Calculated properties

crystal, space group, system, theory, remark, result, expt.
w-BN, P6_3mc, +1% uniaxial strain parallel to [1-100], HSE06@PBE, -, calculated Eg^dir 9.960 eV, "BN (hexagonal (h-BN), P63/mmc): smallest direct gap 6.45 eV (film, doped, 300 K, photocurrent excitation spectroscopy)"
tungsten chromium oxide WCr3O12, Pm, (001) plane strained biaxially by +3%, rVV10, -, atomic volume 12.4 Å³/atom, -
Al4P3As, Amm2, -, SevenNet-l3i5 (machine-learned potential), -, atomic volume 21.4 Å³/atom, -
Ga2AlP2As, P3m1, -, B3LYP, -, calculated Eg^dir 2.424 eV, -
alpha-Si3N4, -, +2.4% uniaxial strain parallel to [0001], GGA-PBE, -, hole eff. mass (directional harmonic avg.) 1.520 m_e; applied uniaxial stress (σ > 0 for tension) 8.905 GPa, -
chromium iron oxide CrFe3O6, R3, (0001) plane strained biaxially by -1%, PET-OMat-S (machine-learned potential), -, atomic volume 10.4 Å³/atom, -
tin germanide SnGe, P6_3mc, -, GFN1-xTB (tight binding), -, atomic volume 28.3 Å³/atom, -
lithium indium tin oxide LiInSn2O6, Pmm2, (001) plane strained biaxially by -0.5%, GGA-PBEsol, -, atomic volume 13.7 Å³/atom, -
Li2H6SeSO10, P1, (010) plane strained biaxially by +0.8%, GGA-PBEsol, -, average electron effective mass 0.90 m_e, -
In3BP4, P-43m, -, GGA-PBEsol, doubtful, static relative permittivity 16.1, -
hafnium zirconium nitride Hf2Zr5N7, C2/m, "ordered, space group C2/m, 48% unlike pairs", r²SCAN, -, density of states N(E) averaged over approximately EF ± 0.4 eV 0.311 states/eV per atom; energy measured from that of the C2/m ordering with an unlike-pair fraction of 38% 1.432 meV atom⁻¹, -
Ge2SbGaTe5, P3m1, P3m1 order with 10% unlike pairs, rVV10, -, energy measured from that of the P3m1 ordering with an unlike-pair fraction of 20% 6.294 meV atom⁻¹, -